We ran LDA on magnesium selenide (MgSe) (P6_3mc) and found that its conduction-band effective mass is 0.18 mₑ.
We ran PBEsol on In3GaSe4 (I422) (+1.2% biaxial strain in the (110) plane) and found that its volume is 25.8 Å³ per atom.
We ran PBE on Y2CdP2Br2 (R3m) and found that its conduction-band effective mass is 0.22 mₑ.
We ran vdW-DF on palmierite-type strontium orthovanadate (-1.2% uniaxial strain along [0001]) and found that its conduction-band effective mass is 2.27 mₑ.
We ran GW (G₀W₀@LDA) on MgHgI4 (magnesium mercury iodide) (P-4m2) (-1.5% biaxial strain in the (001) plane) and found that its computed direct gap E_g,dir is 2.937 eV.
When Cu2InScO4 (copper indium scandium oxide) (P-3m1) is calculated with WC, the single-crystal elastic constant C33 is 357.2 GPa, the single-crystal elastic constant C44 is 11.94 GPa, the Poisson's ratio (Hill) is 0.384, the longitudinal acoustic velocity (polycrystalline average) is 5.799 km s⁻¹, the transverse wave speed c_T in a polycrystalline solid is 2.517 km s⁻¹ and the Debye temperature (elastic) is 358.0 K.
When ZrCuSi2 (zirconium copper silicide) (P4/nmm) is calculated with LDA, the near-Fermi-level density of states (DOS, window half-width ≈ 0.2 eV) is 0.390 states/eV per atom.
When SnCd3S2Te2 (P4/mmm) (at 1 GPa) is calculated with PBEsol, the near-Fermi-level density of states (DOS, window half-width ≈ 0.2 eV) is 0.186 states/eV per atom.
In the lab, Si0.5Ge0.5 (diamond-type random alloy, Fd-3m) shows a highest zone-centre phonon of 490 cm⁻¹ (film, 300 K, Raman scattering). We ran r2SCAN on wurtzite SiGe (+3.6% biaxial strain in the (0001) plane) (remark: without LO-TO splitting) and found that its highest Γ-point phonon frequency is 402 cm⁻¹.
We ran PBE on TaVTe8 (tantalum vanadium telluride) (P422) (+2.4% biaxial strain in the (110) plane) and found that its computed electronic band gap is 0.00 eV.
When Ba2PbHf3O9 (P4/mmm) (+1.5% biaxial strain in the (110) plane, other dimensions held) is calculated with PBEsol, the computed electronic band gap is 3.12 eV.
We ran HSE06@PBE on a sheet of SiPS3 and found that its computed electronic band gap is 2.17 eV.
We ran CHGNet 0.3.0 (machine-learned potential) on CaGa2P2 (calcium gallium phosphide) (P6_3/mmc) (+2.4% biaxial strain in the (0001) plane) and found that its volume is 21.6 Å³ per atom.
When GaInNAs (R3m) is calculated with PET-OMat-S (machine-learned potential), the volume is 19.7 Å³ per atom.
When strontium pernitride (SrN2) (I4/mmm) (on the lattice of CaN2) is calculated with r2SCAN, the near-Fermi-level density of states (DOS, window half-width ≈ 0.2 eV) is 0.419 states/eV per atom and the mean magnitude of the group velocity on the Fermi surface is 6.141 10⁵ m/s.
We ran rSCAN on the Ni-Al compound NiAl7 (P-6m2) and found that its near-Fermi-level density of states (DOS, window half-width ≈ 0.2 eV) is 0.360 states/eV per atom.
When aluminum trichloride (AlCl3) (C2/m) (+1.2% biaxial strain in the (001) plane) is calculated with PBE+D3 (remark: doubtful), the conduction-band effective mass is 0.56 mₑ.
We ran PET-MAD-S 1.6 (machine-learned potential) on Pb5C3Ge2 (P3m1) and found that its formation energy from the elements is 1.08 eV atom⁻¹.
We ran PET-OMAD-S+D3(BJ) (machine-learned potential) on GaAlInP3 (gallium aluminum indium phosphide) (P3m1) (P3m1 order with 50% unlike pairs) and found that its formation energy from the elements is -0.33 eV atom⁻¹.
Experiment gives Ni2Ge (Pnma) a formation enthalpy of -111 kJ/mol. When dinickel germanide (Ni2Ge) (P6_3/mmc) is calculated with SevenNet-0 (machine-learned potential), the formation energy from the elements is -0.29 eV atom⁻¹.
We ran PBEsol on TiNbO4 (titanium niobium oxide) (Cmmm) (-2% biaxial strain in the (100) plane) and found that its near-Fermi-level density of states (DOS, window half-width ≈ 0.2 eV) is 0.514 states/eV per atom, its elastic strain energy is 17.17 meV/atom and its mean in-plane stress (negative in compression) is -13.02 GPa.
We ran PBEsol on SnTi2SiO8 (Pmmm) (at 16 GPa) and found that its directional harmonic mean hole mass ⟨1/m_h*⟩⁻¹ is 1.712 mₑ.
When In5P3As2 (I-4m2) is calculated with GFN1-xTB (tight binding), the volume is 27.1 Å³ per atom.
When antimony sulfide iodide (SbSI) (P2_1/m) (-1% uniaxial strain along [100]) is calculated with rev-vdW-DF2, the uniaxial stress (+ tensile, − compressive) is -0.281 GPa.